DFT results

formula, symmetry, case, method, remark, ω_max(Γ) [cm^-1], measured
tetragonal InN2Sc, #141, -, PET-OMAD-S (machine-learned potential), without LO-TO splitting, 512, -
cubic Zn3Zr, #221, -, PBEsol, without LO-TO splitting, 224, -
Ag2MnN2, P-3m1, -, SevenNet-l3i5 (machine-learned potential), without LO-TO splitting, 536, -
zinc-blende gallium bismuthide, #216, -, PET-MAD-S 1.6 (machine-learned potential), without LO-TO splitting, 186, -
tetragonal CaHf2O6Sr, #121, -, MACE-MPA-0 (machine-learned potential), without LO-TO splitting, 799, -
SnSi3, R3m, +3% uniaxial strain along [0001], RPBE, without LO-TO splitting, 434, -
InSbAl2N4, Pm, -, PET-MAD-S 1.6 (machine-learned potential), without LO-TO splitting, 751, -
HfTiO4, Pmc21, +1.5% biaxial strain in the (100) plane, r2SCAN, without LO-TO splitting, 961, -
B1 lead sulfide, -, -, LDA, without LO-TO splitting, 58, "highest zone-centre phonon = 65.04 cm⁻¹ (300 K, zone-centre TO phonon)"
Na3As-type sodium phosphide, -, same cell size and shape as Na3As, PW91, without LO-TO splitting, 205, -
monoclinic sodium plumbite, #15, -, PBE, without LO-TO splitting, 472, -
orthorhombic AsPSnZn, #25, +1% [010] uniaxial strain, r2SCAN, without LO-TO splitting, 317, -